First-principles data

Calculations on Cd10SeSTe8 (Pm) with mBJ yield a theoretical band gap of 1.45 eV.

Calculations on Tl<sub>3</sub>SiF<sub>7</sub> (P4/mbm) with PBEsol yield a theoretical band gap of 3.45 eV.

Calculations on an isolated sheet of orthorhombic germanium monosulfide (2 layers) with HSE06@PBE yield a theoretical band gap of 2.05 eV. Measurements on GeS (Pnma) find a band gap of 1.6 eV (nanostructure, 60 layers, absorption edge).

With PBEsol, we obtain for a (11-20) slab of Bh CoPt (P-6m2) (6.7 Å film) a theoretical band gap of 0.00 eV. Measurements on bulk CoPt (P4/mmm) find a band gap of 0 eV (metallic, no gap).

Calculations on a (0 1 0) slab of TiTaGe<sub>2</sub> (Amm2) (7.5 Å film) with r2SCAN yield a theoretical band gap of 0.00 eV.

Calculations on ordered Sn<sub>0.5</sub>Ge<sub>0.5</sub>O<sub>2</sub> (P2<sub>1</sub>/m) with PBEsol yield a theoretical band gap of 1.27 eV.

With r2SCAN0, we obtain for antiperovskite Ca3PbO (Pm-3m) a theoretical band gap of 1.16 eV.

With rSCAN, we obtain for a (110) surface slab of YCu (about 7 Å thick) a theoretical band gap of 0.00 eV.